Relaxed structures from a DFT study of Ir on Cd's site in CdS (P63mc)

They can include metastable forms and reference structures, such as a clean host or a free molecule. Learned potentials proposed many of the starting structures, and made any amorphous part.

A periodic cell (Cd23IrS24, charge -3), relaxed in DD-RSH-CAM with forces of up to 0.11 eV/Å left:
48
Lattice="8.2872 0 -6.7361 -4.1436 7.1769 -6.7361 4.1436 7.1769 6.7361" pbc="T T T"
Cd 4.217 4.675 -9.969
S 2.042 8.416 -7.722
S 6.206 8.326 -7.594
S 4.179 4.783 -7.45
Cd 2.075 6.048 -6.848
Cd -2.115 6.062 -6.761
Cd 4.101 9.597 -6.83
Cd 6.354 5.91 -6.734
Cd 4.706 2.478 -6.378
Cd 6.612 13.458 -6.426
Ir 7.322 1.778 -6.18
S 2.072 5.989 -4.263
S 0.022 9.543 -4.277
S 8.288 9.562 -4.319
S 8.403 2.502 -4.237
S -2.079 5.933 -4.198
S 6.242 5.998 -4.161
S 4.164 9.505 -4.236
S 6.211 12.949 -3.955
S 3.92 2.392 -3.925
Cd 6.219 1.192 -3.758
Cd -2.106 8.358 -3.433
Cd 2.068 8.362 -3.409
Cd 4.038 11.887 -3.366
Cd 0.014 4.799 -3.311
Cd 4.144 4.812 -3.341
Cd 8.324 4.798 -3.256
Cd 6.285 8.387 -3.298
Cd 1.88 1.167 -3.109
S 10.203 8.194 -1.222
S 2.128 8.339 -0.866
S 0.026 11.925 -0.904
S 0.001 4.592 -0.836
S 4.229 4.82 -0.795
S 6.433 8.476 -0.786
S 4.102 11.978 -0.818
S 8.467 4.852 -0.716
S 1.75 1.291 -0.623
Cd 4.012 2.318 -0.155
Cd 2.004 5.865 -0.125
Cd 0.002 9.547 -0.113
Cd 4.272 9.537 -0.113
Cd 6.35 6.059 -0.039
S 2.059 5.969 2.41
S 4.207 9.639 2.401
S 6.181 6.011 2.537
Cd 2.166 8.405 3.095
Cd 4.089 4.771 3.285

A periodic cell (Cd23IrS24, charge +2, atomic moments summing to 0.8 μB), relaxed in r2SCAN+rVV10 with forces of up to 0.18 eV/Å left:
48
Lattice="8.2872 0 -6.7361 -4.1436 7.1769 -6.7361 4.1436 7.1769 6.7361" pbc="T T T"
S 4.088 4.809 -7.578
S 2.107 8.4 -7.633
S 6.217 8.368 -7.629
Cd 6.141 5.989 -6.763
Cd 4.036 2.476 -6.667
Cd 2.035 6.02 -6.721
Cd 0.11 9.638 -6.723
Cd 4.174 9.587 -6.721
Cd 8.278 9.59 -6.745
S 8.349 2.336 -4.542
S 6.211 13.167 -4.251
S 2.04 5.971 -4.176
S 6.218 5.959 -4.243
S 0.045 9.587 -4.212
S 4.152 9.564 -4.198
S 8.286 9.561 -4.199
S 4.131 2.397 -4.144
S -2.072 5.952 -4.135
Cd 6.208 1.176 -3.424
Cd 0.002 4.716 -3.416
Cd 4.141 4.811 -3.375
Cd 8.275 4.78 -3.417
Cd 6.22 8.348 -3.388
Cd -1.991 8.36 -3.417
Cd 2.095 8.361 -3.355
Cd 8.246 11.947 -3.373
Cd 0.035 11.969 -3.374
Cd 4.151 11.952 -3.368
Cd 2.053 1.204 -3.333
S 8.301 4.805 -0.885
S 4.138 4.813 -0.839
S 2.028 8.304 -0.819
S 6.232 8.362 -0.85
S -0.006 11.998 -0.836
S 4.123 11.98 -0.829
S 1.977 1.291 -0.66
S -0.083 4.493 -0.749
S 10.467 8.627 -0.739
Ir 0.027 2.331 -0.07
Cd 4.122 9.547 -0.066
Cd 2.063 5.931 0.041
Cd 6.226 5.99 0.022
Cd 10.364 6.026 -0.036
Cd 2.062 13.1 0.077
S 4.154 9.531 2.496
S 2.075 5.979 2.573
S 6.237 6.01 2.563
Cd 2.075 8.399 3.328
